Calculated properties

Calculations on Cd7Se4Te3 [R3m] with DFT (PBEsol) yield a formation enthalpy of -0.37 eV atom⁻¹.

With WC, we obtain for GaAlN$_{2}$ [P-4m2] (+1.6% biaxial strain parallel to (001), zero out-of-plane strain) a theoretical bandgap of 2.62 eV.

Calculations on ZnGa$_{2}$SeS$_{3}$ [Cm] with HISS+SOC yield an atomic volume of 21.4 Å³ per atom.

Calculations on La$_{3}$AlO [P4/mmm] with r2SCAN meta-GGA yield an atomic volume of 25.0 Å³ per atom.

Calculations on LaAsO$_{3}$ [R3m] with DFT (PBEsol) yield a formation enthalpy of -2.37 eV atom⁻¹.

Calculations on CsKAgSb [P2$_{1}$/m] (-1.2% biaxial strain parallel to (001)) with r2SCAN meta-GGA yield an E$_{strained}$ − E$_{unstrained}$ of 0.569 meV/atom and a mean in-plane stress (negative in compression) of -0.203 GPa.

Calculations on V$_{2}$MoCu [P4/mmm] with MACE-MPA-0 (machine-learned potential) yield an elastic stiffness coefficient c$_{44}$ of 95.31 GPa, a Poisson's ratio ν$_{H}$ in the Hill approximation of 0.332, a longitudinal acoustic velocity (polycrystalline average) of 5.838 km/s, a polycrystalline transverse sound velocity of 2.926 km/s and a Debye characteristic temperature from elastic data of 410.9 K.

Calculations on AgBO$_{2}$ (silver metaborate) [C2/c] with vdW-DF3-opt2 yield an atomic volume of 12.2 Å³ per atom.

Calculations on CsSiS3 [P-1] with r2SCAN meta-GGA (remark: without LO-TO splitting) yield a maximum zone-center phonon frequency (no LO-TO splitting) of 559 1/cm.

With rVV10, we obtain for HfSnS$_{3}$Te [P3m1] a N(E) within ~0.2 eV of E$_{F}$ of 0.363 states/eV per atom, a Voigt–Reuss–Hill shear modulus of 13.51 GPa, an aggregate Young's modulus Y (VRH) of 35.64 GPa, an elastic stiffness coefficient c$_{11}$ of 90.64 GPa, an elastic stiffness coefficient c$_{12}$ of 29.53 GPa and an elastic stiffness coefficient c$_{13}$ of 14.43 GPa.

With PET-OMat-S (machine-learned potential), we obtain for Au$_{3}$Ag [Pmm2] (at p = 1.5 GPa) a lowest ω$_{opt}$(Γ) (< 0 if imaginary) of 42.57 1/cm.

With r2SCAN meta-GGA, we obtain for Co2MoSi3 [P-4m2] a N(E) within ~0.2 eV of E$_{F}$ of 0.034 states/eV per atom.

Calculations on AlInS2Se [Cc] with DFT (PBEsol) yield a formation enthalpy of -0.75 eV atom⁻¹.

With optB88-vdW, we obtain for LaYPt$_{2}$ [Amm2] a lowest ω$_{opt}$(Γ) (< 0 if imaginary) of 65.25 1/cm.

With DFT (PBEsol), we obtain for SrBi$_{2}$O$_{6}$ [P-31m] (+4.5% biaxial strain parallel to (10-10)) an E$_{strained}$ − E$_{unstrained}$ of 22.30 meV/atom and a mean in-plane stress (negative in compression) of 4.758 GPa.

Calculations on BaSnS$_{2}$ [Pm] with r2SCAN meta-GGA yield a lowest ω$_{opt}$(Γ) (< 0 if imaginary) of 65.63 1/cm.

With r2SCAN meta-GGA, we obtain for MgPb2SnTe4 [C2/m] (remark: without LO-TO splitting) a maximum zone-center phonon frequency (no LO-TO splitting) of 171 1/cm.

Calculations on CuGa$_{3}$P$_{2}$Te$_{2}$ [P-4m2] (in the CuIn$_{3}$P$_{2}$Te$_{2}$ lattice) with HSE06 hybrid DFT yield a theoretical smallest direct gap of 0.430 eV.

With vdW-DF2, we obtain for Mg$_{3}$Hf$_{2}$TiIr$_{3}$Ga$_{3}$ [Imm2] an atomic volume of 17.1 Å³ per atom.

Calculations on Y$_{2}$SH$_{4}$ [R-3m] with r2SCAN meta-GGA yield an ε(0) of 16.2.

With MACE-MPA-0 (machine-learned potential), we obtain for ZrMoAl$_{6}$ [P4/mmm] an atomic volume of 15.9 Å³ per atom.

Calculations on pyrite-type SiN$_{2}$ (+2.4% biaxial strain parallel to (001)) with HSE06 hybrid DFT yield a theoretical bandgap of 6.42 eV.

Calculations on GaAl$_{3}$N$_{4}$ [C2/m] (-1.5% biaxial strain parallel to (001)) with DFT (PBEsol) yield a theoretical bandgap of 3.07 eV. In the lab, Al0.75Ga0.25N (alloy, wurtzite, P63mc) shows a band gap of 5.25 eV (film, 300 K, deep-UV photoluminescence).

With HSE06 hybrid DFT, we obtain for V$_{2}$NbSi$_{2}$ [P4/mbm] an atomic volume of 13.8 Å³ per atom.

Calculations on Zr$_{3}$ScAg$_{4}$ [I4mm] with r2SCAN+SOC yield a N(E) within ~0.2 eV of E$_{F}$ of 0.604 states/eV per atom.

With DFT-LDA, we obtain for Sc$_{2}$GeSb$_{2}$Te$_{7}$ [P-3m1] (+1% biaxial strain parallel to (0001)) an E$_{strained}$ − E$_{unstrained}$ of 1.400 meV/atom and a mean in-plane stress (negative in compression) of 0.802 GPa.

With DFT-LDA, we obtain for As2S3 [Pnma] (on the lattice of Sb2S3) a theoretical smallest direct gap of 0.515 eV. As measured, unstrained As2S3 (phase not stated) has a smallest direct gap of 2.9 eV (single crystal, optical absorption and reflectivity).

Calculations on ScTaO$_{4}$ (scandium orthotantalate) [C2/m] with DFT (PBEsol) (remark: without LO-TO splitting) yield a maximum zone-center phonon frequency (no LO-TO splitting) of 860 1/cm.

With PET-OMAD-S (machine-learned potential), we obtain for CdO [I4/m] (+3.6% uniaxial strain along [100]) (remark: without LO-TO splitting) a maximum zone-center phonon frequency (no LO-TO splitting) of 524 1/cm. In the lab, unstrained CdO (rocksalt, Fm-3m) shows a highest zone-centre phonon of 262 cm⁻¹ (infrared measurements).

Calculations on In$_{5}$GaNP$_{4}$As [R3] with MACE-MPA-0+D3(BJ) (machine-learned potential) yield a formation enthalpy of -0.17 eV atom⁻¹.

Calculations on Ba$_{2}$GaNbO$_{6}$ [Fm-3m] (+3% biaxial strain parallel to (111), zero out-of-plane strain) with r2SCAN+D3(BJ)-ATM yield a theoretical smallest direct gap of 3.544 eV.

Calculations on Mg$_{4}$SiGeO$_{8}$ [F-43m] with MACE-MPA-0 (machine-learned potential) yield a formation enthalpy of -2.69 eV atom⁻¹.